DFT results

[DFT-PBE] InGaAl2N4 in P-42m, +1% uniaxial strain along [100]: unit cell dimension c = 4.576 Å, ρ_calc = 5.021 g/cm^3, mean nearest-neighbour (NN) spacing = 1.962 Å, shortest center-to-vertex distance in the Ga coordination polyhedron = 1.995 Å, longest Ga–neighbour distance in the first coordination sphere = 1.995 Å, mean strain normal to the load axis = -0.348 %
[DFT-r2SCAN] hexagonal Y₅Pb₃ in P6₃/mcm, No. 193, biaxial ε_∥ = +1%, (10-10) plane: unit cell dimension c = 6.727 Å, ρ_calc = 7.416 g/cm^3, mean nearest-neighbour (NN) spacing = 3.140 Å, shortest center-to-vertex distance in the Y coordination polyhedron = 3.094 Å, longest Y–neighbour distance in the first coordination sphere = 4.001 Å, strain along the (10-10) plane normal = -0.504 %
[PBE+D3(BJ)] rhombohedral MnBi₂Te₄ in R-3m, No. 166, uniaxial strain ∥ [11-20]: +3% (remark: not the ground state): unit cell dimension c = 39.93 Å, ρ_calc = 7.566 g/cm^3, mean nearest-neighbour (NN) spacing = 2.960 Å, shortest center-to-vertex distance in the Mn coordination polyhedron = 2.865 Å, longest Mn–neighbour distance in the first coordination sphere = 2.921 Å, mean strain normal to the load axis = -0.986 %; vs experiment: unstrained MnBi2Te4 (R-3m): a = 4.334, c = 40.931 Å (room-temperature powder XRD)
[DFT-PBEsol] monoclinic InCu₇O₄ in P2/m, No. 10 (remark: doubtful): unit cell dimension c = 6.831 Å